1. güggenite (Cu2MgO3): r2SCAN linear response, Monte Carlo Néel temperature from linear-response theory 184 K [experiment: Néel temperature 95 K]
2. K2LaIO6 (Fm-3m): PBE magnetic moment 0.0 μB per atom
3. Mn4Sb3Te (P-6m2): r2SCAN formation energy from the elements -0.3 eV atom⁻¹
4. PtTaS2 (P63/mmc): r2SCAN G-modulus 66 GPa, Young's modulus (Y) 172 GPa
5. TlLaO2 (R-3m), start: r²SCAN: G0W0@r2SCAN smallest direct quasiparticle gap from G0W0 on top of r2SCAN 2.82 eV, energy of the minimum direct gap above Eg in r²SCAN-based G₀W₀ 0.11 eV
6. Sr(BrO3)2 (Fdd2): HSE06 calculated bandgap energy 6.1 eV
7. Sr2CoO2(CO3) (Ima2): r2SCAN cell volume per atom 13 Å^3/atom
8. CsScMo2O8 (cesium scandium double molybdate) (P-3m1): HSE06 calculated smallest direct gap 5.32 eV, ρ_calc 3.38 g/cc
9. CaBiO2I (P21/m): r2SCAN+rVV10 ρ_calc 5.98 g/cc, decomposition energy (negative if stable) 35 meV per atom, cohesive energy per atom 4.39 eV atom⁻¹
10. DyCu2Si2 (I4/mmm): r2SCAN formation energy from the elements -0.6 eV atom⁻¹
11. Ag2S (disilver sulfide) (P42/nnm): HSE06 calculated smallest direct gap 1.49 eV [experiment: Ag2S (P21/c): band gap 1.1 eV]
12. BeCO3·H2O (Cc): HSE06 calculated bandgap energy 7.7 eV
13. RbSbF6 (Fm-3m): PBE ρ_calc 2.47 g/cc, decomposition energy (negative if stable) -252 meV per atom, cohesive energy per atom 3.85 eV atom⁻¹
14. Rb2TiVF6 (C2/m): r2SCAN+U cell volume per atom 17 Å^3/atom
15. NaCoGeO4 (P2/m): r2SCAN cell volume per atom 11 Å^3/atom
16. tavorite iron(III) sulfate fluoride (C2/c): r2SCAN+U cell volume per atom 12 Å^3/atom
17. CrWO3F3 (R3): r2SCAN magnetic moment 0.0 μB per atom
18. SiClF3 (silicon chloride trifluoride) (P21): r2SCAN+rVV10 magnetic moment 0.0 μB per atom
19. RbNa3SnO3 (P21): HSE06 calculated bandgap energy 2.8 eV
20. GdPd6Pb (Fm-3m): r2SCAN (remark: the magnetic order is undecided) magnetic moment 0.9 μB per atom
21. NaBeP (P4/nmm): HSE06 cell volume per atom 16 Å^3/atom
22. CoCr3S6 (R-3): r2SCAN calculated smallest direct gap 0.13 eV
23. Ni5V2O8F4 (P-1): HSE06 calculated smallest direct gap 4.08 eV
24. Ba2MnSbO6 (I4/mmm): PBE magnetic moment 0.4 μB per atom
25. PbGeTeO6 (P312): r2SCANh formation energy from the elements -1.4 eV atom⁻¹
26. Fe(BF4)F (C2/c): r2SCAN+U largest atom-resolved magnetic moment 3.39 μ_B, saturation magnetic polarisation Js 0.00 T, E(lowest non-FM order) − E(FM) -18 meV per magnetic atom
27. Li2PdGa (F-43m): r2SCAN ρ_calc 5.71 g/cc, cohesive energy per atom 3.06 eV atom⁻¹, total density of states (TDOS) at EF 0.34 per eV per atom
28. Cd(OH)2 (Cmc21): r2SCAN+rVV10 cell volume per atom 10 Å^3/atom [experiment: Cd(OH)2 (Cm): volume 9.85 Å³/atom (diffraction)]
29. Pb3SI3Br (P21/m): PBE cell volume per atom 38 Å^3/atom [experiment: volume 34.20 Å³/atom (293 K, diffraction)]
30. VF3 (vanadium trifluoride) (Pm-3m): r2SCAN saturation magnetic polarisation Js 0.41 T, magnitude of the spin polarization at the Fermi level 100 %, E(lowest non-FM order) − E(FM) 25 meV per magnetic atom
31. Pb2BrF3 (P31m): PBE magnetic moment 0.0 μB per atom
32. CsAuS (Pmma): r2SCAN+rVV10 cell volume per atom 32 Å^3/atom